r²SCAN+rVV10 predicts that AgAl2Cl7 (Cc, monoclinic) has a formation energy of -1.59 eV/atom.

r2SCAN gives ScMnIn (Imma) a net magnetic moment of 0.00 μB/atom.

r²SCAN+U predicts that MnFe2O4 (Pmn21) has a net magnetic moment of 0.00 μB/atom. As measured, MnFe2O4 (spinel, Fd-3m) has a saturation moment per atom of 0.657 μB.

r2SCAN gives NaFeS2 (Pbca, orthorhombic) a volume of 22.3 Å³/atom. As measured, NaFeS2 (I222) has a volume of 22.84 Å³/atom (diffraction).